Bulk modulus: theory against experiment

### clinopyroxene ZnSiO3 (C2/c)
| source | value | notes |
|---|---|---|
| expt. | 75 GPa | clinopyroxene HT-C2/c |
| r²SCAN+rVV10 | 98 GPa | calculated |
| r2SCAN | 87 GPa | calculated |

### α-Cd3P2 (P42/nmc)
| source | value | notes |
|---|---|---|
| expt. | 64.7 GPa | powder, 295 K, synchrotron X-ray diffraction in a diamond-anvil cell |
| r2SCAN | 60 GPa | calculated |
| r²SCAN+rVV10 | 63 GPa | calculated |

### Nb (Im-3m)
| source | value | notes |
|---|---|---|
| expt. | 174.9 GPa | polycrystal, ultrasonic interferometry |
| r2SCAN | 176 GPa | calculated |
| PBE | 170.7 GPa | calculated |
| PBEsol | 183.4 GPa | calculated |
| MEAM (force field) | 173.1 GPa | calculated |
| LDA | 192.2 GPa | calculated |

### chopinite Mg3(PO4)2 (P21/c)
| source | value | notes |
|---|---|---|
| expt. | 81.6 GPa | chopinite (Mg-sarcopside), Mg3(PO4)2-II, powder, 300 K, synchrotron energy-dispersive XRD |
| r2SCAN | 93 GPa | calculated |

### rutile CrO2 (P42/mnm)
| source | value | notes |
|---|---|---|
| expt. | 235 GPa | powder, high-pressure X-ray diffraction |
| PBEsol | 258 GPa | calculated |
| r2SCAN | 255 GPa | calculated |
| r²SCAN+U | 244 GPa | calculated |
| PBE | 233 GPa | calculated |

### BiCuOSe (P4/nmm)
| source | value | notes |
|---|---|---|
| expt. | 83 GPa | powder, synchrotron XRD in diamond anvil cell |
| r2SCAN | 86 GPa | calculated |
| LDA | 95.5 GPa | calculated |
| PBEsol | 88.1 GPa | calculated |
| HSE06 | 86 GPa | calculated |
| PBE | 75.1 GPa | calculated |

### EuMnO3 (Pnma)
| source | value | notes |
|---|---|---|
| expt. | 185 GPa | orthorhombic, 298 K, Birch-Murnaghan fit, K0' free, high-pressure synchrotron XRD |
| expt. | 170 GPa | orthorhombic perovskite, 300 K, synchrotron powder XRD in diamond anvil cell |
| PBE0 | 156 GPa | calculated |
| HSE06 | 156 GPa | calculated |
| PBEsol | 166 GPa | calculated |
| r2SCAN | 182 GPa | calculated |
| PBE | 157 GPa | calculated |

### Ti4Co2O (Fd-3m)
| source | value | notes |
|---|---|---|
| expt. | 192 GPa | powder, 295 K, synchrotron XRD to 55.8 GPa |
| r2SCAN | 183 GPa | calculated |

### rock-salt NaBr (Fm-3m)
| source | value | notes |
|---|---|---|
| expt. | 19.47 GPa | 298 K, isothermal |
| expt. | 19.6 GPa | single crystal, 298 K, from single-crystal elastic constants |
| PBE0 | 20.5 GPa | calculated |
| HSE06 | 20.4 GPa | calculated |
| LDA | 26.6 GPa | calculated |
| PBE+D3 | 23.4 GPa | calculated |
| PBE | 19.42 GPa | calculated |

### α-Sc
| source | value | notes |
|---|---|---|
| expt. | 56.6 GPa | CRC Handbook value |
| r2SCAN | 55.71 GPa | calculated |
| PBE0 | 60.6 GPa | calculated |
| PBE | 54.5 GPa | calculated |
| LDA | 61.9 GPa | calculated |
| PBEsol | 57.43 GPa | calculated |

### Ca3(PO4)2 (R-3m)
| source | value | notes |
|---|---|---|
| expt. | 100.2 GPa | powder, 300 K, synchrotron XRD in diamond-anvil cell to 40 GPa |
| AFQMC on the volume (with the RPA's size correction) | 114 GPa | calculated |
| r²SCAN+rVV10 | 119 GPa | calculated |
| r2SCAN | 113 GPa | calculated |

### chalcopyrite AgGaSe2
| source | value | notes |
|---|---|---|
| expt. | 54.8 GPa | chalcopyrite |
| PBEsol | 60.42 GPa | calculated |
| r2SCAN | 57.65 GPa | calculated |
| PBE | 50.4 GPa | calculated |
| HSE06 | 54.7 GPa | calculated |
| PBE0 | 55.5 GPa | calculated |

### Ca2TiSiO6 (Fm-3m)
| source | value | notes |
|---|---|---|
| expt. | 188 GPa | ultrasonic interferometry |
| expt. | 185 GPa | in situ X-ray diffraction equation of state |
| r2SCAN | 218 GPa | calculated |

### SbO2 (Pna21)
| source | value | notes |
|---|---|---|
| expt. | 143 GPa | α |
| r²SCAN+rVV10 | 112 GPa | calculated |
| r2SCAN | 106 GPa | calculated |

### fluorite ThO2
| source | value | notes |
|---|---|---|
| expt. | 193 GPa | fluorite, single crystal, from stiffness constants |
| RPA, on the r²SCAN structure | 207 GPa | calculated |
| PBE | 188 GPa | calculated |
| HSE06 | 204 GPa | calculated |
| PBE0 | 204 GPa | calculated |
| r²SCAN, Reuss's bound at 300 K | 193 GPa | calculated |

### FeH (Fm-3m)
| source | value | notes |
|---|---|---|
| expt. | 99 GPa | γ, 300 K, third-order Birch-Murnaghan fit to 12-54 GPa decompression data, extrapolated to zero pressure, XRD compression |
| r2SCAN | 166 GPa | calculated |